{"compound": "Y2RuAl", "space_group": "P4/mmm", "method": "HSE", "elastic tensor component C13 [GPa]": 62.16, "elastic tensor component C33 [GPa]": 107.4, "elastic tensor component C44 [GPa]": 59.52, "ν (Hill average)": 0.253, "isotropic aggregate VP [km s⁻¹]": 5.122, "polycrystalline transverse sound velocity [km s⁻¹]": 2.946}
{"compound": "NaInTiF6", "space_group": "P312", "method": "GGA-PBEsol", "elastic tensor component C13 [GPa]": 15.64, "elastic tensor component C33 [GPa]": 22.82, "elastic tensor component C44 [GPa]": 8.65, "ν (Hill average)": 0.350, "isotropic aggregate VP [km s⁻¹]": 3.214, "polycrystalline transverse sound velocity [km s⁻¹]": 1.544}
{"compound": "NaGeP", "space_group": "R3m", "method": "N12", "elastic tensor component C13 [GPa]": 15.19, "elastic tensor component C33 [GPa]": 63.85, "elastic tensor component C44 [GPa]": 16.43, "ν (Hill average)": 0.226, "isotropic aggregate VP [km s⁻¹]": 4.912, "polycrystalline transverse sound velocity [km s⁻¹]": 2.922}
{"compound": "Cd2SnGeP4", "space_group": "I-4", "method": "GGA-PBEsol", "elastic tensor component C13 [GPa]": 55.23, "elastic tensor component C33 [GPa]": 94.36, "elastic tensor component C44 [GPa]": 44.72, "ν (Hill average)": 0.293, "isotropic aggregate VP [km s⁻¹]": 4.880, "polycrystalline transverse sound velocity [km s⁻¹]": 2.642}
{"compound": "RbNaMgSe2", "space_group": "I-4m2", "method": "GGA-PBEsol", "elastic tensor component C13 [GPa]": 9.68, "elastic tensor component C33 [GPa]": 31.42, "elastic tensor component C44 [GPa]": 3.37, "ν (Hill average)": 0.314}
{"compound": "MnIr8", "space_group": "I4/mmm", "method": "GGA-PBEsol", "elastic tensor component C13 [GPa]": 237.3, "elastic tensor component C33 [GPa]": 588.6, "elastic tensor component C44 [GPa]": 277.7, "maximum local spin moment [μB]": 2.108, "ν (Hill average)": 0.232, "isotropic aggregate VP [km s⁻¹]": 5.585}
{"compound": "CsK3S2", "space_group": "P-4m2", "method": "GGA-PBEsol", "elastic tensor component C13 [GPa]": 11.72, "elastic tensor component C33 [GPa]": 33.29, "elastic tensor component C44 [GPa]": 5.13, "ν (Hill average)": 0.329, "isotropic aggregate VP [km s⁻¹]": 3.420, "polycrystalline transverse sound velocity [km s⁻¹]": 1.726}
{"compound": "TaCuGa2", "space_group": "P4/mmm", "method": "r²SCAN", "elastic tensor component C13 [GPa]": 109.0, "elastic tensor component C33 [GPa]": 269.9, "elastic tensor component C44 [GPa]": 83.51, "ν (Hill average)": 0.278, "isotropic aggregate VP [km s⁻¹]": 4.983, "polycrystalline transverse sound velocity [km s⁻¹]": 2.765}
{"compound": "silver indium telluride (AgInTe2)", "space_group": "R3m", "measured": "AgInTe2 (I-42d): transverse speed of sound 1.5 km/s (at room temperature, by ultrasonic pulse-echo, on a polycrystal); AgInTe2 (diamond-like, I-42d): longitudinal speed of sound 3.159 km/s (ceramic, ultrasonic resonance interference)", "method": "GGA-PBEsol", "elastic tensor component C13 [GPa]": 28.00, "elastic tensor component C33 [GPa]": 63.04, "elastic tensor component C44 [GPa]": 9.77, "ν (Hill average)": 0.386, "isotropic aggregate VP [km s⁻¹]": 3.080, "polycrystalline transverse sound velocity [km s⁻¹]": 1.329}
{"compound": "Nb2RuAg", "space_group": "P4/mmm", "method": "HSE", "elastic tensor component C13 [GPa]": 166.8, "elastic tensor component C33 [GPa]": 322.2, "elastic tensor component C44 [GPa]": 118.5, "ν (Hill average)": 0.336, "isotropic aggregate VP [km s⁻¹]": 5.556, "polycrystalline transverse sound velocity [km s⁻¹]": 2.761}
{"compound": "La3ScS6", "space_group": "P3m1", "method": "GGA-PBEsol", "elastic tensor component C13 [GPa]": 55.28, "elastic tensor component C33 [GPa]": 66.67, "elastic tensor component C44 [GPa]": 41.98, "ν (Hill average)": 0.390, "isotropic aggregate VP [km s⁻¹]": 4.400, "polycrystalline transverse sound velocity [km s⁻¹]": 1.868}
{"compound": "Cs2K2ZnBi2", "space_group": "R-3m", "method": "SOGGA", "elastic tensor component C13 [GPa]": 3.90, "elastic tensor component C33 [GPa]": 27.49, "elastic tensor component C44 [GPa]": 3.47, "ν (Hill average)": 0.282, "isotropic aggregate VP [km s⁻¹]": 2.085, "polycrystalline transverse sound velocity [km s⁻¹]": 1.149}